[r2SCAN] CuRh₄ [R3̄m, rhombohedral]: energy of formation = 0.0 eV/atom
[PBEsol] Al₄RhYGe₂ [R3̄m, rhombohedral]: energy of formation = -0.6 eV/atom
[HSE06] TcUC₂ [Pnma, orthorhombic] (remark: doubtful: it includes the strain energy of another functional's geometry): energy of formation = -0.3 eV/atom
[PBEsol] ZnRh₅Mo₄ [P4/mmm, tetragonal]: energy of formation = -0.3 eV/atom
[r2SCAN] Zr5Al3 [Fmmm]: energy of formation = -0.3 eV/atom; vs experimental value: Zr5Al3 (I4/mcm): formation enthalpy -384 kJ/mol, or -0.4975 eV/atom (Knudsen effusion)
[vdW-DF-cx] ordered Cd₀.₇₅Zn₀.₂₅S₀.₂₅Te₀.₅Se₀.₂₅ [Pm, monoclinic] (remark: doubtful: it includes the strain energy of another functional's geometry): energy of formation = -0.4 eV/atom
[optB88-vdW] wolframite-type TaGaO₄ (remark: doubtful: it includes the strain energy of another functional's geometry): energy of formation = -2.7 eV/atom
[PBEsol] ordered BaSi₀.₇₅Ge₂.₂₅ [Cm, monoclinic]: energy of formation = -0.3 eV/atom